Hf2Ru3Al (space group P4/mmm) by r2SCAN -> shear modulus 103 GPa, Young's modulus 266 GPa, Poisson ratio 0.29, density 12.1 g/cm³, hydrostatic bulk modulus 212 GPa, universal anisotropy index 0.35
thiospinel CuIr2S4 by r2SCAN -> shear modulus 50.5 GPa, Young's modulus 133 GPa, Poisson ratio 0.32, density 8.00 g/cm³, hydrostatic bulk modulus 125 GPa, universal anisotropy index 0.00; vs observed: density 7.84 g/cm³ (cuproiridisite)
YV2Ge2 (space group I4/mmm) by r2SCAN -> shear modulus 58.0 GPa, Young's modulus 147 GPa, Poisson ratio 0.26, density 6.35 g/cm³, hydrostatic bulk modulus 101 GPa, universal anisotropy index 3.3
Zr2Cu2Al (space group Cmmm) by r2SCAN -> shear modulus 48.4 GPa, Young's modulus 128 GPa, Poisson ratio 0.32, density 6.63 g/cm³, hydrostatic bulk modulus 116 GPa, universal anisotropy index 1.3
Ti2AlC (space group R3m) by r2SCAN -> shear modulus 118 GPa, Young's modulus 279 GPa, Poisson ratio 0.18, density 4.03 g/cm³, hydrostatic bulk modulus 145 GPa, universal anisotropy index 0.02; vs observed: Ti2AlC (P63/mmc): shear modulus 118.8 GPa (300 K, resonant ultrasound spectroscopy), Young's modulus 278 GPa (polycrystal, resonant ultrasound spectroscopy), Poisson's ratio 0.19, density 4.11 g/cm³, bulk modulus 139.6 GPa (polycrystal, 298 K, resonant ultrasound spectroscopy)
cubic CoSe2 (space group Pa-3) by r2SCAN -> shear modulus 55.7 GPa, Young's modulus 139 GPa, Poisson ratio 0.25, density 7.07 g/cm³, hydrostatic bulk modulus 92.5 GPa, universal anisotropy index 0.01; vs observed: density 7.1618 g/cm³ (300 K)
La3O2F5 (space group Pnma) by r2SCAN -> shear modulus 34.6 GPa, Young's modulus 87.3 GPa, Poisson ratio 0.26, density 5.85 g/cm³, hydrostatic bulk modulus 59.4 GPa, universal anisotropy index 0.39
Ca2Bi (space group I4/mmm) by r²SCAN+rVV10 -> shear modulus 27.6 GPa, Young's modulus 65.7 GPa, Poisson ratio 0.19, density 4.91 g/cm³, hydrostatic bulk modulus 35.1 GPa, universal anisotropy index 0.13
shandite-type Ni3Pb2Se2 by r2SCAN -> shear modulus 24.6 GPa, Young's modulus 65.7 GPa, Poisson ratio 0.33, density 9.39 g/cm³, hydrostatic bulk modulus 65.8 GPa, universal anisotropy index 0.83
La12In3Sn (space group P4/mmm) by r2SCAN -> shear modulus 23.0 GPa, Young's modulus 57.3 GPa, Poisson ratio 0.24, density 6.77 g/cm³, hydrostatic bulk modulus 37.3 GPa, universal anisotropy index 0.25
Heusler Co2NbSn by r2SCAN -> shear modulus 85.6 GPa, Young's modulus 223 GPa, Poisson ratio 0.30, density 9.36 g/cm³, hydrostatic bulk modulus 187 GPa, universal anisotropy index 0.44; vs observed: density 9.43 g/cm³ (AlCu2Mn type, X-ray density)
Ca2Ni4Ge3As (space group P4mm) by r2SCAN -> shear modulus 45.2 GPa, Young's modulus 117 GPa, Poisson ratio 0.30, density 6.18 g/cm³, hydrostatic bulk modulus 97.5 GPa, universal anisotropy index 0.42
C24H18Cl4N2O8 (space group P-1) by r²SCAN+rVV10 -> shear modulus 7.1 GPa, Young's modulus 18.9 GPa, Poisson ratio 0.32, density 1.75 g/cm³, hydrostatic bulk modulus 15.9 GPa, universal anisotropy index 6.9
La2MnO5 (space group P2_1/c) by r²SCAN+U -> shear modulus 64.7 GPa, Young's modulus 167 GPa, Poisson ratio 0.29, density 6.82 g/cm³, hydrostatic bulk modulus 128 GPa, universal anisotropy index 0.92
TiTaMo (space group C2/m) by r2SCAN -> shear modulus 73.4 GPa, Young's modulus 195 GPa, Poisson ratio 0.33, density 10.8 g/cm³, hydrostatic bulk modulus 190 GPa, universal anisotropy index 0.13
LiMnFeF6 (space group P321) by r²SCAN+U -> shear modulus 30.2 GPa, Young's modulus 79.3 GPa, Poisson ratio 0.31, density 3.72 g/cm³, hydrostatic bulk modulus 69.9 GPa, universal anisotropy index 0.48
Y2ZrInN (space group P4/mmm) by r2SCAN -> shear modulus 66.5 GPa, Young's modulus 164 GPa, Poisson ratio 0.23, density 6.31 g/cm³, hydrostatic bulk modulus 101 GPa, universal anisotropy index 0.12
SnS2O6F2 (space group P2_1/c) by r²SCAN+rVV10 -> shear modulus 11.3 GPa, Young's modulus 28.6 GPa, Poisson ratio 0.27, density 3.38 g/cm³, hydrostatic bulk modulus 19.7 GPa, universal anisotropy index 1.8
Pr2Ni2Cd (space group P4/mbm) by r2SCAN -> shear modulus 27.0 GPa, Young's modulus 71.8 GPa, Poisson ratio 0.33, density 7.78 g/cm³, hydrostatic bulk modulus 70.2 GPa, universal anisotropy index 0.68
La7Pd17P12 (space group C2/m) by r2SCAN -> shear modulus 49.3 GPa, Young's modulus 132 GPa, Poisson ratio 0.33, density 8.15 g/cm³, hydrostatic bulk modulus 133 GPa, universal anisotropy index 0.11
Ru2IrGa4 (space group I4/mmm) by r2SCAN -> shear modulus 98.3 GPa, Young's modulus 252 GPa, Poisson ratio 0.28, density 10.7 g/cm³, hydrostatic bulk modulus 195 GPa, universal anisotropy index 0.02
CrTiVSe4 (space group Cm) by r2SCAN -> shear modulus 46.4 GPa, Young's modulus 113 GPa, Poisson ratio 0.21, density 5.55 g/cm³, hydrostatic bulk modulus 64.8 GPa, universal anisotropy index 0.17
ScIn7 (space group Fm-3m) by r2SCAN -> shear modulus 7.1 GPa, Young's modulus 20.3 GPa, Poisson ratio 0.43, density 7.15 g/cm³, hydrostatic bulk modulus 52.0 GPa, universal anisotropy index 0.54
CaLaGa (space group P63/mmc) by r2SCAN -> shear modulus 28.8 GPa, Young's modulus 70.4 GPa, Poisson ratio 0.22, density 4.78 g/cm³, hydrostatic bulk modulus 42.2 GPa, universal anisotropy index 0.30
ZnNiRhO4 (space group Imma) by r²SCAN+U -> shear modulus 61.1 GPa, Young's modulus 165 GPa, Poisson ratio 0.35, density 6.50 g/cm³, hydrostatic bulk modulus 182 GPa, universal anisotropy index 0.30
SrLaMnTaO6 (space group Pc) by r²SCAN+U -> shear modulus 65.7 GPa, Young's modulus 172 GPa, Poisson ratio 0.31, density 6.99 g/cm³, hydrostatic bulk modulus 149 GPa, universal anisotropy index 0.14
W5Pt3 (space group Cmmm) by r2SCAN -> shear modulus 141 GPa, Young's modulus 368 GPa, Poisson ratio 0.31, density 20.2 g/cm³, hydrostatic bulk modulus 319 GPa, universal anisotropy index 1.7
V4WRu (space group P4/mmm) by r2SCAN -> shear modulus 87.0 GPa, Young's modulus 233 GPa, Poisson ratio 0.34, density 9.94 g/cm³, hydrostatic bulk modulus 243 GPa, universal anisotropy index 0.49
Ca3Pd2Ag (space group Cmmm) by r2SCAN -> shear modulus 24.6 GPa, Young's modulus 64.1 GPa, Poisson ratio 0.30, density 5.39 g/cm³, hydrostatic bulk modulus 53.9 GPa, universal anisotropy index 0.03
Z phase (CrNbN) by r2SCAN -> shear modulus 163 GPa, Young's modulus 395 GPa, Poisson ratio 0.21, density 7.78 g/cm³, hydrostatic bulk modulus 226 GPa, universal anisotropy index 0.39
Zn(NO3)2 (space group R3) by r²SCAN+rVV10 -> shear modulus 20.3 GPa, Young's modulus 52.2 GPa, Poisson ratio 0.28, density 3.31 g/cm³, hydrostatic bulk modulus 35.6 GPa, universal anisotropy index 5.5
PdV2S6 (space group C2/m) by r²SCAN+rVV10 -> shear modulus 27.8 GPa, Young's modulus 70.2 GPa, Poisson ratio 0.26, density 4.21 g/cm³, hydrostatic bulk modulus 38.3 GPa, universal anisotropy index 3.6